{"formula": "ZrPd14In", "sg": "P4/mmm", "case": "neutral Zr-on-Pd antisite defect (ZrPd) (site 2 of 5), 32-atom cell, from the pure elements", "xc": "r²SCAN", "formation energy [eV]": -3.16}
{"formula": "Cs2AgPbCl6", "sg": "I4/m", "case": "neutral Ag-on-Cl antisite defect (AgCl), 40-atom cell, from the pure elements", "xc": "r2SCAN+rVV10", "remark": "doubtful", "formation energy [eV]": 1.77}
{"formula": "Ca2Pd6Ge3", "sg": "P31m", "case": "neutral Ge-on-Pd antisite defect (GePd) (10-fold site), 33-atom cell, from the pure elements", "xc": "PET-MAD-S 1.6 (machine-learned potential)", "formation energy [eV]": 0.14}
{"formula": "tetragonal InTe", "xc": "PBE0", "remark": "doubtful", "calculated widest gap near the Fermi level [eV]": 0.923, "calculated gap between filled and empty levels [eV]": 0.923, "experiment": "band gap 0.22 eV (polycrystal, optical absorption)"}
{"formula": "LaGaSbBi", "sg": "P21", "case": "Sn-on-Bi substitution (SnBi), 1 in 8", "xc": "r²SCAN", "remark": "doubtful", "substitution energy [eV]": 0.29}
{"formula": "In3Ga5As8", "sg": "Fmm2", "case": "neutral missing In atom (VIn) (site 1 of 2), 32-atom cell, from the pure elements", "xc": "r2SCAN+D3(BJ)-ATM+SOC", "remark": "doubtful: it includes the strain energy of another functional's geometry", "formation energy [eV]": 3.56}
{"formula": "Ti2CoNiSi2", "sg": "Pmc21", "case": "neutral Ni-on-Ti antisite (next to 4 Co, 2 Ni and 5 Si), 24-atom cell, from the pure elements", "xc": "r2SCAN+rVV10", "remark": "doubtful: it includes the strain energy of another functional's geometry", "formation energy [eV]": 1.98}
{"formula": "Mg2Sc2Cu", "sg": "I4/mmm", "xc": "r²SCAN", "density of states within about 0.2 eV of the Fermi level [states/eV per atom]": 0.633}
{"formula": "Sc3ZrSn2", "sg": "P-4m2", "case": "neutral Sc-on-Zr antisite defect (ScZr), 24-atom cell", "xc": "PBEsol", "density of states within about 0.4 eV of the Fermi level [states/eV per atom]": 0.874}
{"formula": "Ta2RuPt", "sg": "I4/mmm", "xc": "mBEEF", "density of states within about 0.4 eV of the Fermi level [states/eV per atom]": 0.709}
{"formula": "Pb4S3Se", "sg": "Cmmm", "case": "neutral S-on-Pb antisite defect (SPb) (next to 4 S and 2 Se), 32-atom cell", "xc": "r²SCAN", "mean outward shift of the defect site's first shell of neighbours [Å]": 0.002, "largest shift of a host atom [Å]": 0.325}
{"formula": "β-Li3TaO4", "case": "Ru-on-Ta substitution (RuTa), 1 in 4", "xc": "GW (G0W0 from r2SCAN)", "calculated widest gap near the Fermi level [eV]": 3.538, "calculated gap between filled and empty levels [eV]": 3.538, "experiment": "undoped Li3TaO4 (C2/c): smallest direct gap 4.85 eV (diffuse reflectance)"}
{"formula": "Mg2Ga", "sg": "P-62m", "case": "(10-10) surface, 18.7 Å film", "xc": "r²SCAN", "density of states within about 0.2 eV of the Fermi level [states/eV per atom]": 0.367}
{"formula": "YCo2P2", "sg": "P-3m1", "case": "neutral missing Co atom (VCo), 30-atom cell, from the pure elements", "xc": "PET-OMat-S (machine-learned potential)", "formation energy [eV]": 1.74}
{"formula": "Zr2GaSeS3", "sg": "C2/m", "xc": "r²SCAN", "density of states within about 0.4 eV of the Fermi level [states/eV per atom]": 0.316}
{"formula": "SrCaSO", "sg": "I41md", "xc": "r²SCAN", "volume [Å³/atom]": 20.8}